Calculations on ordered ZnS₀.₅Se₀.₅ (space group No. 115) (-2% isotropic strain within the (001) plane) with DFT-PBEsol yield a volume of 20.3 Å³/atom.
Calculations on AlBNAs (space group No. 160) with rev-vdW-DF2 yield an energy of formation of -0.64 eV/atom.
With DFT-PBEsol, we obtain for beta1-NiZn a volume of 11.5 Å³/atom. Experiment gives it a volume of 12.19 Å³/atom (diffraction).
Calculations on hcp rhenium (space group No. 194) (-2.4% isotropic strain within the (0001) plane) with revPBE yield a density of states within about 0.2 eV of the Fermi level of 0.727 states/eV per atom.
With DFT-PBEsol, we obtain for ordered Ga₀.₅Al₀.₅P (space group No. 115) an elastic Debye temperature of 472.1 K.
With DFT-PBEsol, we obtain for RuGe₂ (space group No. 139) a volume of 14.8 Å³/atom.
Calculations on OsAl₂ (space group No. 139) (-0.5% isotropic strain within the (110) plane) with DFT (LDA) yield a computed smallest direct gap of 1.201 eV.
With PET-OMat-S (machine-learned potential), we obtain for HfVCSi (space group No. 123) an elastic constant C44 of 43.63 GPa, a Poisson's ratio (Hill average) of 0.293, a longitudinal speed of sound in a polycrystal of 5.536 km/s, a transverse speed of sound in a polycrystal of 2.993 km/s and an elastic Debye temperature of 409.2 K.